| compound | space group | case | experiment | functional | result |
|---|---|---|---|---|---|
| RhSnS | P21/c | - | - | r²SCAN, from the elastic constants | v$_{L}$ (polycrystal) 5.46 km s⁻¹; S-wave velocity V$_{S}$ of the polycrystalline aggregate 3.13 km s⁻¹; elastic Debye temperature 387 K |
| Cu2BeSiS4 | I-42m | - | - | Boltzmann equation in r²SCAN | coherence fraction κ$_{C}$/(κ$_{P}$ + κ$_{C}$) at 300 K from r2SCAN BTE calculations 1.70 %; lattice thermal conductivity anisotropy ratio κ$_{max}$/κ$_{min}$ at 300 K (BTE, r2SCAN) 1.12; r2SCAN BTE phonon thermal conductivity κ$_{ph}$ in the direction of poorest heat conduction at 300 K 9.34 W m⁻¹ K⁻¹; mean ratio of phonon line width to phonon frequency at 300 K (DFT-BTE, r2SCAN) 2.11 %; direction-averaged lattice contribution to the thermal conductivity at 300 K from Boltzmann transport theory at the r2SCAN level 10.06 W m⁻¹ K⁻¹; average lattice thermal conductivity at 300 K for a grain size of 20 nm (r2SCAN) 2.75 W m⁻¹ K⁻¹ |
| orthorhombic K$_{2}$ZnS$_{2}$(130) | Ibam, No. 72 | - | - | DFT-r2SCAN | surface energy γ 0.30 J m⁻² |
| BaCuO2 | P4/mmm | - | - | DFT-r2SCAN | theoretical bandgap energy 0.00 eV |
| monoclinic Ca$_{4}$SbBr$_{5}$ | C2/m, No. 12 | - | - | r²SCAN+rVV10 | magnetic moment per atom 0.00 μB/atom |
| monoclinic Zn$_{2}$Si$_{2}$AsP$_{3}$ | C2, No. 5 | - | - | G0W0 with spin-orbit coupling | theoretical bandgap energy 2.03 eV |
| La3Ni2B2N3 | I4/mmm | (110) surface, no spin | - | DFT-r2SCAN | surface energy γ 1.07 J m⁻² |
| tetragonal ZnIn$_{2}$SiN$_{4}$ | I$\bar{4}$2m, No. 121 | - | - | a photodiode's simulation (drift-diffusion, with HSE06's gap and carriers and r²SCAN's spectrum) | η × f$_{3dB}$ 0.00 GHz |
| monoclinic Na$_{3}$AgSn$_{2}$O$_{6}$ | C2/m, No. 12 | - | - | r²SCANh | high-frequency relative permittivity 3.58; lowest zone-center optical phonon frequency 59 cm-1; highest phonon frequency at Γ with the non-analytical term correction 607 cm-1 |
| monoclinic chromium(II,III) fluoride | C2/c, No. 15 | - | volume = 12.87 Å³/atom (diffraction) | r²SCAN+U+rVV10 | volume 12.4 Å3/atom |
| Sc3Hf2Sb3 | P63/mcm | - | - | DFT-r2SCAN | bulk modulus B 96 GPa |
| rhombohedral Y$_{2}$Fe$_{17}$ | R$\bar{3}$m, No. 166 | - | - | DFT-r2SCAN | volume 13.7 Å3/atom |
| orthorhombic Sb$_{3}$AsS$_{6}$ | Pmc2$_{1}$, No. 26 | - | - | DFT-HSE06 | theoretical bandgap energy 1.44 eV |
| monoclinic Cu$_{2}$MnTe$_{3}$ | P2$_{1}$/m, No. 11 | - | - | DFT-r2SCAN | density ρ 6.36 g/cc; energy above the lowest-energy combination of other phases 20 meV per atom; cohesive energy per atom 3.22 eV atom⁻¹; density of states at the Fermi level 0.39 per eV per atom |
| Rb2CuTaTe4 | Fddd, no. 70 | temperature: 300 | - | Boltzmann equation in r²SCAN+rVV10 | direction-averaged lattice contribution to the thermal conductivity at 300 K from Boltzmann transport theory at the r2SCAN level 0.49 W m⁻¹ K⁻¹; r2SCAN BTE phonon thermal conductivity κ$_{ph}$ in the direction of poorest heat conduction at 300 K 0.25 W m⁻¹ K⁻¹; lattice thermal conductivity anisotropy ratio κ$_{max}$/κ$_{min}$ at 300 K (BTE, r2SCAN) 3.15; mean ratio of phonon line width to phonon frequency at 300 K (DFT-BTE, r2SCAN) 5.55 %; coherence fraction κ$_{C}$/(κ$_{P}$ + κ$_{C}$) at 300 K from r2SCAN BTE calculations 19.62 % |
| orthorhombic CsMgScSe$_{3}$ | Cmcm, No. 63 | - | - | DFT-r2SCAN | formation enthalpy -1.72 eV atom⁻¹ |
| tetragonal Nb$_{4}$ZnSi | P4/mcc, No. 124 | - | - | DFT-r2SCAN | formation enthalpy -0.34 eV atom⁻¹ |
| GdInSe2 | R-3m | - | - | DFT-HSE06 | theoretical minimum direct band gap 1.29 eV |
| hexagonal LaHBr$_{2}$ | P6$_{3}$/mmc, No. 194 | - | - | HSE06+D3 | magnetic moment per atom 0.00 μB/atom |
| monoclinic NaCaMgFeSi$_{4}$O$_{12}$(11$\bar{1}$) | C2, No. 5 | - | - | r²SCAN+U | surface energy γ 1.25 J m⁻² |
| monoclinic Rh$_{4}$ZnSi$_{2}$ | C2/m, No. 12 | - | - | DFT-r2SCAN | density ρ 9.14 g/cc; energy above the lowest-energy combination of other phases 202 meV per atom; cohesive energy per atom 5.22 eV atom⁻¹; density of states at the Fermi level 0.37 per eV per atom |
| orthorhombic MnCoSi | Pnma, No. 62 | - | - | DFT-r2SCAN | magnetic moment per atom 1.32 μB/atom |
| orthorhombic YNi$_{5}$B$_{2}$ | Immm, No. 71 | - | - | DFT-r2SCAN | percentage of the positive CTE contribution offset by negative-Grüneisen modes at 300 K (r2SCAN) 0.00 %; orientationally averaged coefficient of linear thermal expansion α$_{L}$ at 300 K from fully quasiharmonic r²SCAN calculations 10.7 ppm/K |
| monoclinic NaInGeSe$_{4}$ | P2$_{1}$/c, No. 14 | - | - | r²SCAN+rVV10 | density ρ 4.24 g/cc; energy above the lowest-energy combination of other phases 53 meV per atom; cohesive energy per atom 3.31 eV atom⁻¹ |
| monoclinic barium disilicate | - | - | - | r²SCAN, without spin-orbit coupling, over all directions | m$_{e}$* 0.49 m_e |
| monoclinic Sc$_{2}$Ti$_{2}$O$_{7}$ | C2/m, No. 12 | - | - | DFT-r2SCAN | BTE-calculated LTC along the a axis at 300 K using r2SCAN 7.76 W m⁻¹ K⁻¹; κ$_{lat}$,b (300 K, BTE, r2SCAN) 6.42 W m⁻¹ K⁻¹; c-axis lattice thermal conductivity at 300 K from the Boltzmann transport equation with r2SCAN 6.64 W m⁻¹ K⁻¹; phonon mean free path at 50% cumulative lattice thermal conductivity at 300 K (BTE, r2SCAN) 42.5 nm; average LTC at 300 K excluding isotope scattering, from r2SCAN Boltzmann transport calculations 6.94 W m⁻¹ K⁻¹; Γ$_{4ph}$/Γ$_{total}$ of heat-carrying phonons at 300 K (r2SCAN, BTE) 13.0 % |
| trigonal RbAl(SeO$_{4}$)$_{2}$ | P$\bar{3}$m1, No. 164 | - | - | r²SCAN+rVV10 | formation enthalpy -1.48 eV atom⁻¹ |
| tetragonal CuGaGeTe$_{4}$ | I$\bar{4}$, No. 82 | - | - | r²SCAN+rVV10 | formation enthalpy -0.21 eV atom⁻¹ |
| tetragonal Sr$_{3}$Ta$_{2}$O$_{7}$ | I4/mmm, No. 139 | - | - | DFT-r2SCAN | bulk modulus B 164 GPa |
| L12 Ni$_{3}$Ge | - | - | formation enthalpy = -117 kJ/mol | DFT-r2SCAN | formation enthalpy -0.24 eV atom⁻¹ |
| tetragonal HfNbN$_{2}$ | P4/mmm, No. 123 | - | - | DFT-r2SCAN | a* − b* -10.3 |
| normal spinel magnesium aluminate | - | - | shear modulus = 108.5 GPa (spinel, 298 K, isotropic average), Young's modulus = 260 GPa (spinel, 298 K) | DFT-r2SCAN | rigidity modulus 107 GPa; Young's modulus E 272 GPa |